Simulation summary

Task: estimate the PBEsol result for Al5AsN3P (space group Imm2, orthorhombic).
Answer: bulk modulus 133 GPa

Task: estimate the rVV10 result for HfSSe3Ti (space group P3m1, trigonal) (external pressure of 0.5 GPa).
Answer: lowest optical phonon at the zone centre (negative if imaginary) 27.07 cm⁻¹

Task: estimate the rev-vdW-DF2 result for BaAg2Zn (space group R-3m).
Answer: volume 25.9 Å³/atom

Q: What does PBEsol give for TiTaCu2Ge4 (space group P4mm)?
A: The energy of formation is -0.34 eV/atom.

Q: What does TASK give for Ba2MgSe3 (space group Immm, orthorhombic)?
A: The mean electron mass is 0.43 m_e.

Task: estimate the LDA+SOC result for Ni3Sn (space group P6_3/mmc, hexagonal) (biaxially strained by +0.8% in the (0001) plane).
Answer: density of states within about 0.2 eV of the Fermi level 0.604 states/eV per atom

Task: estimate the r2SCAN result for Y2PtCu (space group P4/mmm).
Answer: resistivity times mean free path, ρλ (in the basal plane) 10.19 10⁻¹⁶ Ω m² and resistivity times mean free path, ρλ (along c) 8.942 10⁻¹⁶ Ω m²

Q: What does r2SCAN give for Hf2OTi2 (space group P4/mmm, tetragonal)?
A: The density is 9.676 g/cm³, the mean distance to the nearest neighbour is 2.322 Å, the lattice constant a is 4.254 Å, the lattice constant c is 4.444 Å and the mean distance from the Ti site to its 2 nearest neighbours is 2.127 Å.

Task: estimate the PET-OMAD-S (machine-learned potential) result for BaMg3C4N8 (space group R-3m).
Answer: volume 12.8 Å³/atom

Q: What does r2SCAN give for N4Ta2Zn (space group Fd-3m, cubic)?
A: The mean electron mass is 0.22 m_e.

Q: What does PET-OMAD-S (machine-learned potential) give for Br4Na2Sr (space group C2/m, monoclinic)?
A: The energy of formation is -1.88 eV/atom.

Task: estimate the LDA result for chalcopyrite N2SnZn (external pressure of 2.5 GPa).
Answer: volume 13.0 Å³/atom

Task: estimate the MACE-MPA-0 (machine-learned potential) result for Ag2Cu3 (space group C2/m, monoclinic) (remark: without LO-TO splitting).
Answer: top optical phonon 179 cm-1

Q: What does r2SCAN give for AgCa8Cd3 (space group P422, tetragonal) (using the Ca8Zn3Ag cell parameters)?
A: The mean distance to the nearest neighbour is 3.205 Å and the mean distance from the Cd site to its 10 nearest neighbours is 3.261 Å.

Task: estimate the HSE12s result for CsH2NaPd (space group I4mm, tetragonal) (biaxially strained by -1.5% in the (001) plane).
Answer: theoretical smallest direct gap 1.572 eV

Q: What does HSE06 give for AsBiO4 (space group I4_1/a, tetragonal)?
A: The lowest optical phonon at the zone centre (negative if imaginary) is 68.59 cm⁻¹.

Task: estimate the r2SCAN result for Al3CuNiY3Zn (space group P-6, hexagonal).
Answer: volume 19.1 Å³/atom

Task: estimate the vdW-DF-cx result for AgAuBi4 (space group P4/mmm, tetragonal).
Answer: density of states within about 0.2 eV of the Fermi level 0.327 states/eV per atom

Q: What does SCAN give for Ge2Zr (space group Fddd, orthorhombic)?
A: The energy of formation is -0.61 eV/atom.

Task: estimate the OFR2 result for InSbSn (space group P3m1, trigonal) (under uniaxial strain of -0.75% in the [0001] direction).
Answer: volume 28.4 Å³/atom

Q: What does r2SCAN+SOC give for IrSnTe4 (space group C2/m, monoclinic) (remark: doubtful: it includes the strain energy of another functional's geometry)?
A: The energy of formation is -0.24 eV/atom.

Task: estimate the PBEsol result for O6TaVZn (space group P1, triclinic).
Answer: mean electronic relative permittivity 4.039 and long-wavelength refractive index (mean over directions) 2.010

Task: estimate the PET-OMat-S+D3(BJ) (machine-learned potential) result for lime (CaO) (under uniaxial strain of -3% in the [110] direction).
Answer: energy relative to the unstrained cell 7.288 meV/atom and uniaxial stress, positive in tension -5.751 GPa

Q: What does LDA give for O4PbSr3 (space group I4mm, tetragonal) (remark: doubtful: the cell and its end members may not have kept one structure)?
A: The energy of mixing from PbO and SrO in the P4/nmm structure is -10.05 meV/atom.

In experiments on PbS (Fm-3m) at ambient pressure, the volume is 25.98 Å³/atom (200 K, diffraction).
Task: estimate the PET-OMAD-S (machine-learned potential) result for PbS (space group P2_1/m, monoclinic) (external pressure of 1.5 GPa).
Answer: volume 27.2 Å³/atom

When In0.75Al0.25P (alloy, P63mc) is measured, the band gap is 2.05 eV (nanostructure, 300 K, cathodoluminescence).
Task: estimate the HSE06 result for ordered In0.75Al0.25P (space group R3m, rhombohedral).
Answer: theoretical smallest direct gap 1.825 eV

Task: estimate the DD-RSH-CAM result for CsRbTe (space group P4/nmm, tetragonal) (biaxially strained by +1.5% in the (001) plane).
Answer: theoretical band gap 3.66 eV

Q: What does r2SCAN give for AlCa2O6V (space group Fm-3m, cubic) (remark: doubtful)?
A: The mean electron mass is 1.27 m_e.

Task: estimate the HISS result for GeTe2 (space group P-3m1, trigonal) (using the PtTe2 cell parameters) (remark: without LO-TO splitting).
Answer: top optical phonon 191 cm-1

Q: What does HSE06+D3(BJ) give for ClOV (space group Pmmn, orthorhombic)?
A: The net moment is 0.67 μB/atom.

Q: What does HSE06 give for Ag2BaGe2 (space group I4/mmm, tetragonal) (remark: without LO-TO splitting)?
A: The top optical phonon is 196 cm-1.

Task: estimate the vdW-DF-cx result for Li3N (space group Pm-3m) (+2% uniaxial strain along [001], other dimensions held).
Answer: energy relative to the unstrained cell 1.822 meV/atom and uniaxial stress, positive in tension 1.943 GPa